DFT results

[sX-LDA] In4As2PSb in I-4, #82, +2% biaxial strain in the (001) plane: strain-induced change in total energy = 5.603 meV atom⁻¹, average of the two in-plane principal stresses (tension taken as positive) = 1.562 GPa
[PBEsol] zircon-type scandium vanadate: lowest q = 0 optical phonon frequency ν_opt (minus sign if imaginary) = 97.51 1/cm, average κL at room temperature = 3.713 W/mK, phonon thermal conductivity perpendicular to the c-axis at room temperature = 3.794 W/mK, c-axis phonon thermal conductivity κph at room temperature = 3.552 W/mK, mean κ_lat of the monoisotopic crystal at room temperature = 3.716 W/mK
[LDA] MgZnSeS in P1, #1: ΔHf = -1.00 eV/atom
[HSE06] CuInCl4 in I-4, #82 (remark: doubtful: it relaxed to a cell whose proportions differ from the given one's by over 8%): theoretical minimum direct band gap = 3.098 eV, directional harmonic mean hole mass ⟨1/mh*⟩⁻¹ = 6.098 m_e
[HSE06] AgTlSe in Pnma, -0.8% biaxial strain in the (010) plane: volume per atom = 24.9 Å³/atom [experiment: unstrained AgTlSe (Pnma): volume = 25.11 Å³/atom (diffraction)]
[PBEsol] HfSiO4 in I-4m2: Debye temperature (elastic) = 307.1 K
[r2SCAN] Cu3AsS4 in P-43m (remark: doubtful): lowest q = 0 optical phonon frequency ν_opt (minus sign if imaginary) = 79.00 1/cm
[HSE06] Ga2GeS in R-3m, #166, on the lattice of Sc2GeS: theoretical band-gap energy = 0.00 eV
[LDA] Cs2BaMg2S4 in C2/m, #12: volume per atom = 29.2 Å³/atom
[r2SCAN+rVV10] Cd2SeS in P3m1, 3 + 3 superlattice: theoretical band-gap energy = 1.08 eV
[BEEF-vdW] SrMgZn3 in I-4m2, #119: ΔHf = -0.22 eV/atom
[PET-OMAD-S (machine-learned potential)] Zr3Pt4As4 in I-42m, #121: volume per atom = 20.5 Å³/atom